Calculated properties

AsGa5N2P2 (R3m), Mg-on-Ga substitution (MgGa) (site 4 of 5), 20% Mg by DFT-PBE -> density of states within about 0.4 eV of the Fermi level 0.148 states/eV per atom
SrCaSTe (R3m), (11-20) surface, 11.0 Å film by DFT-HSE06 -> calculated band gap 2.44 eV
MoN4NbTi2 (P-3m1), neutral Mo vacancy (VMo), 32-atom cell, from the pure elements by LAK (remark: doubtful: it includes the strain energy of another functional's geometry) -> formation energy 1.85 eV
sylvanite (AgAuTe4), neutral Te self-interstitial (Te_{i}), 24-atom cell by DFT-r2SCAN -> largest shift of a host atom 2.782 Å
MgAl3B8 (P6/mmm) by DFT (LDA) (remark: doubtful) -> density of states within about 0.4 eV of the Fermi level 0.104 states/eV per atom
BiLi2NbO6 (R-3) by DFT-PBE -> calculated band gap 1.42 eV
WS2 (P63/mmc), sheet, 2 layers by DFT-PBE -> electron affinity 3.73 eV [measured: WS2 (R3m): electron affinity = 3.62 eV (film, 1 layer, inverse photoemission with UPS)]
CoIrSi4 (P4/mmm), (101) surface, 12.8 Å film by DFT-PBE -> calculated band gap 0.00 eV
Au (Im-3m) by PET-OMat-S (machine-learned potential) -> volume 18.0 Å³/atom [measured: Au (Fm-3m): volume = 16.96 Å³/atom (diffraction)]
Ba4Ta2O9 (P63/m), Nb substituting for Ta, 1 in 4 by DFT-PBEsol -> substitution energy 0.57 eV
CCs2GeS (P-6m2) by DFT-PBEsol -> lowest optical phonon at the zone centre (negative if imaginary) -27.63 cm⁻¹
CdZn2S3 (P3m1), neutral S vacancy (site 6 of 6), 36-atom cell, from the pure elements by optB88-vdW (remark: doubtful: it includes the strain energy of another functional's geometry) -> formation energy 4.01 eV
GaInN5Sc3 (Cm), neutral N self-interstitial (N_{i}), 30-atom cell by DFT-PBEsol -> largest shift of a host atom 0.697 Å
Cr3Si-type AlMo3, neutral antisite Mo on the Al sublattice (MoAl), 32-atom cell, Mo-rich by DFT-PBE -> formation energy 0.83 eV
Br12CdCs4Pb3 (Im-3m) by DFT-r2SCAN -> volume 39.8 Å³/atom
MoSSe (P-3m1), neutral Mo self-interstitial (Mo_{i}), 24-atom cell by SCAN -> calculated gap between filled and empty levels 0.000 eV
C14 Mg2Sr (P63/mmc) by DFT-PBEsol -> volume 30.4 Å³/atom [measured: volume = 31.40 Å³/atom (diffraction)]
Bh CoPt (P-6m2) by DFT-PBEsol -> formation energy -0.02 eV/atom [measured: CoPt (P4/mmm): formation enthalpy = -25 kJ/mol (thermochemical compilation)]
gamma-GaSe (R3m), Bi-on-Se substitution (BiSe) (site 1 of 2), under +2% of biaxial strain in the (0001) plane, 1 in 14 by PBE+D3(BJ) -> lattice constant a 3.855 Å, lattice constant c 23.42 Å, mean distance from the doped site to its 3 nearest neighbours 2.684 Å, change in volume per atom -0.098 %
NbP (Imm2), Se-on-P substitution (SeP) (site 1 of 2), under +0.75% of biaxial strain in the (100) plane, 1 in 18 by DFT-PBEsol -> substitution energy 0.44 eV
CuO2Zn (P3m1), N-on-O substitution (NO) (site 3 of 6), 1 in 18 by DFT-PBEsol -> density of states within about 0.4 eV of the Fermi level 0.739 states/eV per atom
NbNi3 (Pmmn), neutral Ni vacancy (VNi) (site 2 of 2), 32-atom cell by DFT-PBEsol -> density of states within about 0.4 eV of the Fermi level 0.688 states/eV per atom
CNNb2 (P-6m2), (11-20) surface, 8.9 Å film by optB88-vdW (remark: doubtful: it includes the strain energy of another functional's geometry) -> surface energy 3.05 J/m2
Al4O10SiSn (Amm2) by DFT-PBEsol -> density 4.235 g/cm³, mean distance to the nearest neighbour 1.831 Å, lattice constant a 9.657 Å, lattice constant b 3.580 Å, lattice constant c 9.407 Å, mean distance from Si to its 6 nearest neighbours 1.824 Å